Crystal  Space group  Case  Theory  Remark  Result  experimental value
ZnAl2O4 spinel  Fd-3m  -  DFT (LDA)  -  theoretical bandgap energy 4.18 eV  -
InCuS$_2$  P3m1  -  BLYP  -  formation energy from the elements -0.46 eV atom⁻¹  InCuS2 (I-42d): formation enthalpy = -221.7 kJ/mol
LiTaO$_3$  P6$_3$22  -  PET-OMAD-S (machine-learned potential)  -  VRH shear modulus G 128.2 GPa; Hill Young's modulus E$_H$ 312.3 GPa; Poisson's ratio ν$_H$ in the Hill approximation 0.218; longitudinal acoustic velocity (polycrystalline average) 6.653 km/s; shear sound speed (polycrystalline) 3.997 km/s; Debye temperature from elastic constants 615.9 K  LiTaO3 (R3c): Young's modulus = 200 GPa (approximate value), longitudinal speed of sound = 6.19 km/s (acoustic velocity for backward Brillouin scattering), transverse speed of sound = 3.6 km/s, Debye temperature = 452 K (diffraction, tantalum-rich crystal, X-ray Debye-Waller factor); LiTaO3 (trigonal, R3c): shear modulus = 92.02 GPa (298 K, Hill average of measured adiabatic single-crystal elastic constants), Poisson's ratio = 0.207 (298 K, Hill average of single-crystal elastic constants)
CoAgAl$_3$  P3m1  -  DFT-r2SCAN  without LO-TO splitting  highest-frequency Γ mode without LO–TO splitting 376 cm⁻¹  -
zinc-blende GaSb  F-43m  at 1 GPa  r2SCAN+SOC  -  average volume per atom 28.3 Å^3/atom  -
Na$_2$CuO$_2$  I4/mmm  -  DFT-PBE  doubtful: it includes the strain energy of another functional's geometry  formation energy from the elements -1.07 eV atom⁻¹  -
β′-CuZn  -  -1% biaxial strain in the (111) plane  DFT-PBEsol  -  D(E) averaged from about 0.2 eV below to about 0.2 eV above E$_F$ 0.241 states/eV per atom; mean Fermi velocity ⟨v$_F$⟩ 12.94 10⁵ m/s; orientationally averaged unscreened plasma frequency 9.776 eV; ab-plane unscreened plasma frequency 9.791 eV; Drude plasma frequency for light polarized along c 9.747 eV; directionally averaged resistivity–mean free path product 7.001 10⁻¹⁶ Ω m²  -
CsAu  Pm-3m  -1.2% biaxial strain in the (110) plane  WC  -  hole conductivity effective mass (directional harmonic mean) 0.103 mₑ  -
B2 YMg  Pm-3m  -  optB88-vdW  -  average volume per atom 26.8 Å^3/atom  volume = 27.65 Å³/atom (diffraction)
AgAl3  P63/mmc  on the lattice of IrAl3  DFT-r2SCAN  -  mean nearest-neighbour distance 2.501 Å; ⟨d$_{NN}$⟩ (Ag site, 11-fold coordination) 2.663 Å  -
ZrWC  P3m1  -  PET-OMat-S (machine-learned potential)  without LO-TO splitting  highest-frequency Γ mode without LO–TO splitting 610 cm⁻¹  -
stishovite (SiO$_2$)  P4$_2$/mnm  at 8 GPa  DFT-PBE  -  theoretical minimum direct energy gap 5.674 eV  SiO2 (P42/mnm) at ambient pressure: optical gap = 8.75 eV (single crystal, 290 K, optical absorption threshold)
Hf$_2$TaC$_2$N  P3m1  -  PET-OMAD-S (machine-learned potential)  -  average volume per atom 11.5 Å^3/atom  -
fcc Ir  -  -  PBEsol+SOC  -  D(E) averaged from about 0.2 eV below to about 0.2 eV above E$_F$ 0.911 states/eV per atom; mean Fermi velocity ⟨v$_F$⟩ 7.372 10⁵ m/s  -
reidite (ZrSiO$_4$)  I4$_1$/a  -  BLYP  -  average volume per atom 10.4 Å^3/atom  volume = 9.81 Å³/atom (diffraction)
rock-salt CsBr  -  -  PET-OMAD-S (machine-learned potential)  -  average volume per atom 46.4 Å^3/atom  -
AuGa$_2$  Fm-3m  -  CHGNet 0.3.0 (machine-learned potential)  without LO-TO splitting  highest-frequency Γ mode without LO–TO splitting 98 cm⁻¹  -
zinc-blende ZnS  F-43m  +3% uniaxial strain along [001]  DFT-PBEsol  -  crystal density 4.175 g/cm^3; mean nearest-neighbour distance 2.327 Å; shortest S nearest-neighbour distance 2.327 Å; maximum first-shell bond length around sulfur 2.327 Å; average transverse strain -1.100 %  unstrained ZnS (α, cubic, F-43m): density = 4.09 g/cm³ (293 K)
Ru$_2$Al$_3$  I4/mmm  -  LAK  -  D(E) averaged from about 0.2 eV below to about 0.2 eV above E$_F$ 0.228 states/eV per atom  -
rock-salt YS  -  -  DFT-r2SCAN  -  electrical resistivity at 300 K 25.8 μΩ cm  -
GaBP2  P3m1  +3.6% biaxial strain in the (0001) plane  GW (G₀W₀@LDA)  -  theoretical bandgap energy 1.38 eV  -
ZrTaB$_2$  P4/mmm  -  PW91  -  formation energy from the elements -0.55 eV atom⁻¹  -
YScAl$_2$N$_4$  P4mm  -  DFT (LDA)  doubtful: the gap is so narrow that the bands may be crossed or inverted  theoretical minimum direct energy gap 0.029 eV  -
ZnSiN$_2$  R-3m  -0.8% biaxial strain in the (0001) plane  mBJ  -  hole conductivity effective mass (directional harmonic mean) 0.731 mₑ  -